Calculations on KZn4(BO3)3 (#13) (based on the r2SCAN crystal structure) with GLLB-SC yield a calculated electronic band gap of 5.72 eV.
Calculations on MnPt (#123) with vdW-DF-cx yield a lattice constant a of 2.769 Å and a lattice parameter c of 3.680 Å. Experimentally, MnPt (P4/mmm) has a = 2.83, c = 3.665 Å (L1_0, primitive tetragonal cell).
With HISS, we obtain for PdSe (#135) (based on the r2SCAN crystal structure) a calculated electronic band gap of 1.32 eV. In experiments on PdSe (P42/m), the band gap is 0.2 eV (thermal gap).
Calculations on CsGdHgSe3 (#63) with DFT-PBEsol yield a spin contribution to the Gd magnetic moment of 6.88 Bohr magnetons.
Calculations on NaClO3 (P213) with vdW-DF2 yield a compression modulus of 30 GPa. Measurements on it find a bulk modulus of 25.58 GPa (cubic, 298 K, adiabatic, from single-crystal constants, ultrasonic pulse).
With r2SCAN+rVV10, we obtain for orthorhombic KCN (#59) a cohesion energy of 4.86 eV/atom.
Calculations on fcc Pb with DFT-r2SCAN yield a cohesion energy of 2.82 eV/atom. As measured, Pb (Fm-3m) has a cohesive energy of 195.2 kJ/mol (enthalpy of sublimation).
Calculations on orthoferrosilite (FeSiO3) with LAK (remark: in its own antiferromagnetic order) yield a magnetization M of 0.00 Bohr magnetons per atom.
With r2SCAN+rVV10, corrected for spin-orbit coupling, we obtain for Tl3PS4 (#62) a calculated electronic band gap of 2.03 eV. Measurements on it find a band gap of 2.2 eV (from P K emission and absorption edges, error 0.3 eV, X-ray emission and absorption).
Calculations on α-Ce3Al with revTPSS yield a spin contribution to the Ce magnetic moment of 0.24 Bohr magnetons.
Calculations on brucite (Mg(OH)2) with B3LYP yield a highest Γ phonon frequency (with NAC) of 3883 cm^-1.
With LAK, we obtain for Ni3TeO6 (#146) a spin contribution to the Ni magnetic moment of 1.68 Bohr magnetons. Experiment gives Ni3TeO6 (R3) an ordered moment of 1.93 μB (for Ni, taken as equal on the three Ni sites, at 1.5 K, by neutron diffraction, on a powder).
Calculations on Tl4Ta2S11 (#2) with r2SCANh yield a cell volume per atom of 26.9 Å³/atom. Measurements on it find a volume of 25.74 Å³/atom (diffraction).
Calculations on CdCl2-type NiCl2 with HSEsol (remark: in its own antiferromagnetic order) yield a magnetization M of 0.00 Bohr magnetons per atom.
With revPBE, we obtain for LiBaB9O15 (#167) a calculated electronic band gap of 5.84 eV.
With revTPSS, we obtain for Nb2C (Pnma) a cell volume per atom of 13.9 Å³/atom.